Crystal & Symmetry & Case & Functional & Remark & top zone-centre optical mode [cm^-1] & experimental value \\
\hline
Pb$_{4}$S$_{3}$Se & Cmmm, orthorhombic & biaxially strained by +1.5% in the (001) plane & PET-OMat-S (machine-learned potential) & without LO-TO splitting & 209 & - \\
MoTi & Cmmm, orthorhombic & -2.4% [010] uniaxial strain & EAM (force field) & doubtful: it relaxed to a cell whose proportions differ from the given one's by over 8%; without LO-TO splitting & 294 & - \\
In$_{3}$Hg$_{2}$RhCe & P$\bar{4}$m2, tetragonal & - & MACE-MPA-0 (machine-learned potential) & without LO-TO splitting & 167 & - \\
L10 FePd & - & - & CHGNet 0.3.0 (machine-learned potential) & doubtful: it relaxed to a cell whose proportions differ from the given one's by over 8%; without LO-TO splitting & 149 & - \\
TiTaCN & P4/mmm, tetragonal & - & PET-MAD-S 1.6 (machine-learned potential) & without LO-TO splitting & 594 & - \\
PbSi$_{2}$N$_{4}$ & Cc, monoclinic & - & PBE & without LO-TO splitting & 986 & - \\
BaSnO$_{3}$ (barium stannate) & Pm$\bar{3}$m, cubic & with the lattice vectors of SrSnO$_{3}$ & rSCAN & without LO-TO splitting & 704 & BaSnO3 (cubic perovskite, Pm-3m): highest zone-centre phonon = 723 cm⁻¹ (single crystal, LO3 mode, flux-grown, far-IR spectroscopy) \\
GeSi$_{2}$O$_{6}$ & C2, monoclinic & - & PBEsol & without LO-TO splitting & 1098 & - \\
wurtzite SiGe & P63mc & +2.4% biaxial strain in the (11-20) plane & PET-OMAD-S (machine-learned potential) & without LO-TO splitting & 389 & Si0.5Ge0.5 (diamond-type random alloy, Fd-3m): highest zone-centre phonon = 490 cm⁻¹ (film, 300 K, Raman scattering) \\
GaAlN2 & Pmc21 & -2% uniaxial strain along [010] & PBEsol & without LO-TO splitting & 722 & - \\
ZnMgO$_{2}$ & P3m1, trigonal & biaxially strained by +1.2% in the (0001) plane & PBE & without LO-TO splitting & 507 & - \\
Hg$_{2}$STe & P3m1, trigonal & - & PBEsol & without LO-TO splitting & 237 & - \\
AlZnLa$_{6}$C$_{2}$ & P4/mmm, tetragonal & - & SevenNet-l3i5 (machine-learned potential) & without LO-TO splitting & 347 & - \\
ScAl$_{3}$N$_{4}$ & P$\bar{4}$3m, cubic & - & PBE & without LO-TO splitting & 699 & - \\
In$_{3}$SbSeTe$_{5}$ & Cm, monoclinic & - & PET-OMAD-S (machine-learned potential) & without LO-TO splitting & 169 & - \\
TiSiC$_{2}$ & P6$_{3}$mc, hexagonal & - & PBE & without LO-TO splitting & 781 & - \\
AlGaSb$_{2}$ & R3m, rhombohedral & biaxially strained by +1% in the (0001) plane & PET-MAD-S 1.6 (machine-learned potential) & without LO-TO splitting & 316 & - \\
Ga$_{2}$CS & P3m1, trigonal & +3% (0001) biaxial strain, out-of-plane dimension fixed & LDA & without LO-TO splitting & 629 & - \\
wurtzite zinc oxide & - & -2% [1$\bar{1}$00] uniaxial strain & Tersoff (force field) & without LO-TO splitting & 722 & ZnO (P63mc): highest zone-centre phonon = 552 cm⁻¹ (the silent B1 mode, at 10 K, by inelastic neutron scattering, on a single crystal) \\
SiGeO4 & P-421m & - & PBE & without LO-TO splitting & 847 & - \\
TaSi$_{5}$C$_{3}$Ge$_{3}$ & Cm, monoclinic & - & SevenNet-0 (machine-learned potential) & without LO-TO splitting & 760 & - \\
PbCdO$_{2}$ & - & sheet & MACE-MPA-0 (machine-learned potential) & without LO-TO splitting & 477 & - \\
Y$_{2}$GaInSc$_{2}$N$_{6}$ & C2, monoclinic & - & PET-MAD-S 1.6+D3(BJ) (machine-learned potential) & without LO-TO splitting & 634 & - \\
fluorite CdF2 & Fm-3m & on the lattice of CaF2 & r2SCAN+D3(BJ) & doubtful; without LO-TO splitting & 309 & unstrained CdF2 (Fm-3m): highest zone-centre phonon = 315 cm⁻¹ (300 K, Raman scattering) \\